First-principles data

Cu2HgPbS4 in I-42m, at 3 GPa; SevenNet-0 (machine-learned potential); average volume per atom: 21.9 Å³ per atom
In1 Sb1 Se3 in Cmc21, #36; r2SCAN+D3(BJ)-ATM; average volume per atom: 26.9 Å³ per atom
C2 N4 Nb1 Ta4 Zr1 in Cm, #8; DFT-PBEsol; electronic density of states near the Fermi level (within about 0.4 eV): 0.348 states/eV per atom; GH: 146.3 GPa; Young's modulus (Voigt–Reuss–Hill average): 374.8 GPa; highest zone-center phonon frequency of the computed cell: 732.0 cm^-1; mixing energy relative to Ta2NbCN2 and Ta2ZrCN2 in the Pm structure: 1.657 meV per atom; ν (Hill average): 0.281
Cu2 La1 Ni3 in Cmmm, #65; DFT-PBEsol; average volume per atom: 14.1 Å³ per atom
Be1 Mg1 N3 P1 in Cm, #8; PET-OMAD-S (machine-learned potential); average volume per atom: 9.5 Å³ per atom
TiMoN2 in P-6; DFT (LDA) (remark: doubtful: it includes the strain energy of another functional's geometry); formation energy per atom: -1.42 eV per atom
As1 Ba1 Na1 in F-43m, #216; MGGAC; electron band mass: 0.26 mₑ
Sn1 Ti2 in P63/mmc, #194; vdW-DF3-opt2; average volume per atom: 18.0 Å³ per atom [measured: volume 17.81 Å³/atom (diffraction)]